First-principles data

Calculations on the (010) surface of AlCl3 in C2/m with r²SCAN+rVV10 yield a surface formation energy of 0.28 J m-2. Calculations on a (111) slab of double perovskite Ba2NiWO6 with r2SCAN (remark: on (111), O next to Ba and Ni, H to Ba, Ni and O) yield a kinetic barrier to dissociation of surface-bound H2O with the r2SCAN meta-GGA of 0.22 eV and a transition-state (TS) energy for H2O splitting at the r2SCAN level of -0.55 eV. With r2SCAN, we obtain for a single boron impurity atom in ordered Hf1.5Zr0.5C in No. 166 a solution energy of B on the C site of -1.38 eV, a heat of solution of boron on the carbon sublattice at the solubility limit of 0.21 eV and a volume change per B atom substituting for C of 3.6 Å^3. Calculations on the (100) surface of Zr4TaN4 in I4/m with r²SCAN+rVV10 yield a vacuum work function of 3.06 eV. With r²SCAN+rVV10, we obtain for the Ta-W-Rh compound Ta6W5Rh in No. 71 a γ (most stable face and termination) of 2.80 J m-2 and a work function of the most stable termination of the lowest-energy surface of 4.54 eV. Calculations on the (110) surface of TaGe in Immm with r2SCAN yield a vacuum work function of 4.75 eV. With r2SCAN, we obtain for a (010) slab of calcium titanium tin oxide CaTi2SnO6 in No. 38 an adsorption energy of intact H2 (r²SCAN) of -0.12 eV. With r2SCAN, we obtain for the gadolinium titanium oxide Gd2Ti2O7 in No. 227 a largest site-resolved magnetic moment of 6.82 Bohr magnetons, a saturation magnetic polarisation J_s of 0.00 T and an energy by which FM order is favored over the best competing order of -3 meV per magnetic atom. Measurements on Gd2Ti2O7 (Fd-3m) find an ordered moment of 6.7 μB (for Gd, give or take 0.1, the largest, on the ordered three quarters of sites, at 0.03 K, by neutron diffraction, on a powder). With the study of doping limits (r²SCAN, against HSE06's band edges), we obtain for Sr2ZnWO6 in P21/c a depth of the n-type pinning level below the bottom of the conduction band of 0.49 eV and a p-type pinning energy relative to the VBM of 1.61 eV. With r2SCAN, we obtain for a (211) slab of Gd-Pd-Al compound Gd3Pd6Al2 in No. 229 a surface formation energy of 1.49 J m-2. Calculations on Ti5C4N in No. 166 with r2SCAN yield a B_0 of 269 GPa. Calculations on the (10-1) surface of Zr2NiP in P21/m with the study of adsorption in HSE06 (starting from r²SCAN's structures) yield a ΔE_ads(COOH) at the HSE06 level of -2.60 eV, a HSE06-calculated ΔΔE_ads(COOH − HCOO) of 1.218 eV and a ΔE_ads(HCOO) at the HSE06 level of -3.81 eV. Calculations on the (10-10) surface of CsMo3Cl7 in P-31c with the study of adsorption in HSE06+D4 (starting from r²SCAN's structures) yield a HSE06-D4 adsorption energy of CO of -0.20 eV. Calculations on the Cr-Ni-Ga compound Cr4Ni15Ga in No. 87 with r2SCAN yield a largest site-resolved magnetic moment of 2.43 Bohr magnetons, a saturation magnetic polarisation J_s of 0.07 T, a modulus of the electron spin polarization P(E_F) of 22 % and an energy by which FM order is favored over the best competing order of -73 meV per magnetic atom. Calculations on the lithium magnesium chromium oxide LiMg6CrO8 in No. 123 with HSE06 (on a learned potential's structures, which DFT didn't relax again where its forces were small, with any size correction from that potential's own relaxations, and in HSE06's lattice) yield a HSE06-calculated migration energy E_m of Cu_i along the easiest route of 2.423 eV. With r2SCAN, we obtain for the titanium tantalum carbide Ti4TaC4 in No. 87 a volumetric mass density of 6.78 g cm⁻³, a signed distance to the hull of all other phases (positive above) of 55 meV atom⁻¹, a cohesive energy (E_coh) of 7.23 eV atom⁻¹ and a Fermi-level density of states of 0.43 per eV per atom.